First-principles data

When ordered VSe₁.₅Te₀.₅ (P6̄m2, hexagonal) (fixed Mo₂Se₃Te cell) is calculated with r2SCAN+D3(BJ) (remark: without LO-TO splitting), the highest Γ-point phonon frequency is 354 1/cm.
We ran rSCAN on VPd₂Au (P4/mmm, tetragonal) (remark: doubtful: it includes the strain energy of another functional's geometry) and found that its formation energy from the elements is -0.2 eV/atom.
When YTi3Al8 (R3m) is calculated with MACE-MPA-0 (machine-learned potential), the Voigt–Reuss–Hill shear modulus is 71.68 GPa, the Hill-averaged Young's modulus is 178.7 GPa, the single-crystal elastic constant C11 is 211.6 GPa, the single-crystal elastic constant C12 is 70.49 GPa, the single-crystal elastic constant C13 is 69.51 GPa and the single-crystal elastic constant C33 is 216.6 GPa.
We ran HSE06 on CaSn₃Se₄ (Pm3̄m, cubic) (remark: doubtful) and found that its energy relative to the composition-weighted average of SnSe and CaSe in their Fm3̄m forms is 0.157 meV/atom.
When NaLuPo₂ (R3̄m, rhombohedral) is calculated with HSE06, the calculated Eg is 1.7 eV.
We ran r2SCAN on Hf₂MoIn (P4/mmm, tetragonal) (under 6 GPa) and found that its change in cell volume is -4.140 %.
We ran r2SCAN on Ge₃P₄ (P4̄3m, cubic) and found that its lattice parameter a is 5.225 Å, its density is 3.979 g cm⁻³ and its average nearest-neighbor distance is 2.356 Å.
When RbK₂InCl₄ (P2/m, monoclinic) ((001)-plane biaxial strain: +1.5%, cell clamped out of plane) is calculated with r2SCAN (remark: without LO-TO splitting), the highest Γ-point phonon frequency is 143 1/cm.
As measured, unstrained CeO2 (Fm-3m) has a volume of 13.19 Å³/atom (295 K, diffraction). We ran PBEsol on fluorite ceric oxide (+1% (001) biaxial strain) and found that its volume per atom is 13 Å3/atom.
Experiment gives As2S3 (phase not stated) a smallest direct gap of 2.8 eV (single crystal, absorption). When orpiment (arsenious sulfide) is calculated with HSE06+D3(BJ), the calculated minimum direct energy gap is 3.017 eV.
We ran optB86b-vdW on Ge₂Si₇C (R3m, rhombohedral) and found that its N(E) within ~0.2 eV of EF is 0.075 states/eV per atom.
When Ca₃Ag₂Ga (Cmmm, orthorhombic) is calculated with HSE06, the calculated Eg is 0.0 eV.
When ScAuO₂ (R3̄m, rhombohedral) (+1% (0001) biaxial strain) is calculated with r2SCAN, the (0001) out-of-plane strain is -0.580 %.
When MgRhZn (Amm2, orthorhombic) is calculated with PET-OMAD-S (machine-learned potential) (remark: without LO-TO splitting), the highest Γ-point phonon frequency is 327 1/cm.
When ordered SnS₀.₂₅Se₀.₇₅ (R3̄m, rhombohedral) (-1.2% [11̄00] uniaxial strain) is calculated with PET-OMAD-S (machine-learned potential), the volume per atom is 26 Å3/atom.
We ran r2SCAN on ordered Mg₀.₅Cd₀.₅Y (P4mm, tetragonal) and found that its ρλ perpendicular to the c-axis is 11.02 10⁻¹⁶ Ω m² and its product of resistivity and electron mean free path along the c direction is 19.61 10⁻¹⁶ Ω m².
We ran PBEsol on SbRhF₆ (R3̄, rhombohedral) and found that its min. optical phonon freq. at Γ (imag. as negative) is 108.8 1/cm, its relative permittivity εr (electronic contribution, averaged over directions) is 4.759 and its mean long-wavelength refractive index is 2.181.
We ran PBEsol on MgIn₂GeO₆ (R3, rhombohedral) and found that its single-crystal elastic constant C13 is 83.29 GPa, its single-crystal elastic constant C33 is 218.9 GPa, its single-crystal elastic constant C44 is 73.79 GPa, its ν (Hill average) is 0.280, its longitudinal sound velocity vl (polycrystalline) is 6.418 km/s and its transverse wave speed cT in a polycrystalline solid is 3.548 km/s.
We ran r2SCAN on Y2HfTi3Ir4 (C222) (+1.6% uniaxial strain along [100], other dimensions held) and found that its N(E) within ~0.2 eV of EF is 0.954 states/eV per atom, its energy relative to the unstrained structure is 3.270 meV/atom and its σ (uniaxial, tension positive) is 3.308 GPa.
We ran HSE06 on La₃CSb (Pm3̄m, cubic) (remark: doubtful: it includes the strain energy of another functional's geometry) and found that its formation energy from the elements is -0.7 eV/atom.
When MgZrCo (Cmcm, orthorhombic) is calculated with PET-OMat-S (machine-learned potential), the bulk modulus K is 70 GPa.
When nickel disilicide (I4/mcm, tetragonal) is calculated with HSE06, the calculated Eg is 0.0 eV.
When ZrAuZn2 (F-43m) is calculated with vdW-DF3-opt1, the volume per atom is 17 Å3/atom.
We ran PBEsol on Pb2Ga2O5 (Ima2) and found that its harmonic average of the effective mass of holes over crystal directions is 0.653 m₀, its Voigt–Reuss–Hill shear modulus is 41.90 GPa, its Hill-averaged Young's modulus is 112.6 GPa, its ω_max(Γ) of the simulation cell is 768.0 1/cm, its ν (Hill average) is 0.344 and its longitudinal sound velocity vl (polycrystalline) is 4.516 km/s.